{"compound": "Au5Cu4Ge2Sb", "space_group": "P3m1", "method": "r2SCAN meta-GGA", "remark": "doubtful: it includes the strain energy of another functional's geometry", "formation energy [eV/atom]": 0.10}
{"compound": "FePd4Co4", "space_group": "C2/m", "method": "PET-OMat-S (machine-learned potential)", "wavenumber of the lowest-lying optical phonon at the Brillouin zone centre (negative if imaginary) [1/cm]": 82.45}
{"compound": "Rb3CrO8", "space_group": "I-42m", "experiment": "a = 6.982 Å (powder X-ray diffraction)", "method": "DFT (PBEsol)", "ρ_calc [g/cm^3]": 3.866, "avg. NN distance rNN [Å]": 1.813, "a [Å]": 6.945, "cell length c [Å]": 7.771, "average distance from the Rb site to the atoms in its nearest-neighbour shell [Å]": 3.005}
{"compound": "UPt2In", "space_group": "I4/mmm", "system": "+3% biaxial strain in the (001) plane, other dimensions held", "method": "r2SCAN meta-GGA", "density of states within about 0.4 eV of the Fermi energy [states/eV per atom]": 0.936, "largest local magnetic moment (spin contribution) [μ_B]": 2.296, "total energy per atom referenced to zero strain [meV per atom]": 30.57, "average in-plane stress (σxx + σyy)/2 (tensile > 0) [GPa]": 7.657}
{"compound": "phosphorus(III) fluoride (PF3)", "space_group": "Ama2", "system": "at a pressure of 2 GPa", "method": "HSE06+D3", "calculated lowest direct bandgap [eV]": 7.455}
{"compound": "3R-Lu2CCl2", "system": "uniaxially strained by +2% along [1-100]", "method": "rev-vdW-DF2", "remark": "doubtful", "hole effective mass mh* harmonically averaged over directions [m_e]": 0.942}
{"compound": "HfVO4", "space_group": "P-42_1m", "system": "keeping the HfNbO4 lattice", "method": "TPSS", "density of states within about 0.4 eV of the Fermi energy [states/eV per atom]": 0.296, "spin polarisation in the vicinity of the Fermi level [%]": 98.32, "largest local magnetic moment (spin contribution) [μ_B]": 1.010}
{"compound": "RuCo6Ag3", "space_group": "P3m1", "method": "HSE06 hybrid DFT", "remark": "doubtful: it includes the strain energy of another functional's geometry", "formation energy [eV/atom]": 0.12}